Calculated properties

1. MgZn<sub>5</sub>O<sub>6</sub> (#8), ε<sub>biax</sub> = +2.4% in the (001) plane, all other strains zero: vdW-DF-cx electron effective mass 0.18 m_e
2. ordered Na<sub>0.5</sub>Li<sub>0.5</sub>Pd<sub>3</sub> (#12): DFT-LDA (remark: doubtful: it includes the strain energy of another functional's geometry) formation energy -0.1 eV/atom
3. LiInO2 (P4/nmm), -1.5% biaxial strain in the (001) plane: HSE06@PBE computed smallest direct gap 2.616 eV
4. ordered SnS<sub>1.8</sub>Se<sub>0.2</sub>, freestanding sheet, +2% equibiaxial in-plane strain: GGA-PBE (remark: doubtful) electron affinity 5.1 eV
5. NaInS<sub>2</sub> (#166): HSE06@PBE computed smallest direct gap 3.018 eV
6. AuAg2CuIn (R3m), at 6 GPa: GGA-PBEsol (remark: doubtful) density of states within about 0.2 eV of the Fermi level 0.264 states/eV per atom
7. AlB<sub>5</sub>N<sub>5</sub>P (#38): PBE+D3(BJ) computed smallest direct gap 1.144 eV
8. MoVS<sub>2</sub>Se<sub>2</sub> (#187): PBE+D3(BJ) magnetic moment 0.1 μB/atom
9. Rb<sub>2</sub>PtC<sub>2</sub> (#164), at the lattice parameters of Cs<sub>2</sub>PtC<sub>2</sub>: r2SCAN meta-GGA lowest optical phonon at the zone centre (negative if imaginary) 30.64 cm⁻¹
10. Li4TiCrO6 (C2): PBE+U volume 9 Å³/atom
11. NbNi<sub>9</sub>Ga<sub>2</sub> (#123), -2% biaxial strain parallel to (001): LAK (remark: doubtful: the average over energy may be far from the value at the Fermi level itself, and can even change the other way) density of states within about 0.4 eV of the Fermi level 0.513 states/eV per atom
12. In2AsP (P-4m2): SevenNet-l3i5 (machine-learned potential) volume 28 Å³/atom
13. Y<sub>3</sub>Si<sub>6</sub>N<sub>11</sub> (#100): HSE06@PBE computed band gap 4.4 eV
14. LiNbO<sub>3</sub> (#127): GGA-PBE energy relative to the R3c structure 104.9 meV/atom
15. Zr2TiSiO8 (I-4m2): GGA-PBEsol lowest optical phonon at the zone centre (negative if imaginary) 107.2 cm⁻¹
16. antifluorite Rb2S (Fm-3m), -3% biaxial strain in the (001) plane: DFT-LDA lowest optical phonon at the zone centre (negative if imaginary) 85.44 cm⁻¹, mean electronic relative permittivity 3.417
17. SrAl4 (I4/mmm), -1.5% uniaxial strain along [001]: GGA-PBE (remark: without LO-TO splitting) highest zone-center phonon 374 cm-1
18. ordered NaCl<sub>0.5</sub>Br<sub>0.5</sub> (#166), +2% biaxial strain parallel to (10-10): GGA-PBE volume 26 Å³/atom
19. wurtzite HgSe (#186): GGA-PBEsol volume 29 Å³/atom [measured: HgSe (F-43m): volume 27.98 Å³/atom (diffraction)]
20. Cd3AlGaSnO8 (Cm), +1% biaxial strain in the (010) plane: PET-OMAD-S+D3(BJ) (machine-learned potential) volume 12 Å³/atom
21. IrCuF8 (Imm2), -2.25% uniaxial strain along [100], other dimensions held: GGA-PBE largest spin moment on one atom 1.176 μB
22. Ti<sub>2</sub>W<sub>3</sub> (#69), -2.25% biaxial strain parallel to (010): PBE+D3(BJ) volume 15 Å³/atom
23. SnO, freestanding sheet, uniaxial strain of +1% in the sheet plane, transverse to the shortest primitive vector: rSCAN (remark: doubtful: it relaxed to a cell whose proportions differ from the given one's by over 8%) electron effective mass 0.52 m_e
24. MnCoB<sub>2</sub> (#38): rSCAN density of states within about 0.2 eV of the Fermi level 0.537 states/eV per atom, mean Fermi velocity 2.639 10⁵ m/s, spin polarisation near the Fermi level -30.43 %, largest spin moment on one atom 2.306 μB
25. tetragonal BiOBr (#129), uniaxially strained by -0.75% along [100]: rev-vdW-DF2 lowest optical phonon at the zone centre (negative if imaginary) 65.01 cm⁻¹
26. SbI<sub>3</sub>, freestanding sheet, -0.8% equibiaxial in-plane strain: r2SCAN meta-GGA mean distance to the nearest neighbour 3.037 Å, height between the outermost atoms 3.568 Å, shortest distance from Sb to its first shell of neighbours 3.037 Å, longest distance from Sb to its first shell of neighbours 3.037 Å
27. TiVO3 (R-3), +2% biaxial strain in the (11-20) plane: GGA-PBE volume 11 Å³/atom
28. Sr<sub>2</sub>InNbN<sub>4</sub> (#12): GGA-PBE lattice constant a 11.72 Å, lattice constant b 3.324 Å, lattice constant c 6.026 Å, density 6.288 g/cm³, mean distance to the nearest neighbour 2.294 Å, β of the conventional cell 98.86 °
29. Y3GaN4 (R-3m): r2SCAN meta-GGA shear modulus (Hill average) 68.60 GPa, Young's modulus (Hill average) 182.2 GPa, elastic constant C11 301.3 GPa, elastic constant C12 139.4 GPa, elastic constant C13 90.62 GPa
30. Fe2Al2As2O9 (Pbam): r2SCAN meta-GGA magnetic moment 0.0 μB/atom
31. MgCu<sub>3</sub>O<sub>4</sub> (#215), pressure: 16 GPa: GGA-PBE density of states within about 0.2 eV of the Fermi level 0.856 states/eV per atom, spin polarisation near the Fermi level -25.92 %, largest spin moment on one atom 0.474 μB
32. Ga<sub>3</sub>NSe<sub>3</sub> (#189): vdW-DF-cx computed band gap 1.3 eV